Simulation summary

[PET-OMAD-S (machine-learned potential)] Al6N5Sb in R3: volume per atom = 12.7 Å³/atom
[DFT (r2SCAN)] MoCu3RuNi3 in Amm2: volume per atom = 12.1 Å³/atom
[MACE-MPA-0 (machine-learned potential)] cristobalite-type GeO₂ in P4₁2₁2, tetragonal, -2.4% uniaxial strain along [110]: volume per atom = 15.9 Å³/atom [measured: unstrained GeO2 (P42/mnm): volume = 9.22 Å³/atom (diffraction)]
[AM05] In4GaYN6 in P3: volume per atom = 15.3 Å³/atom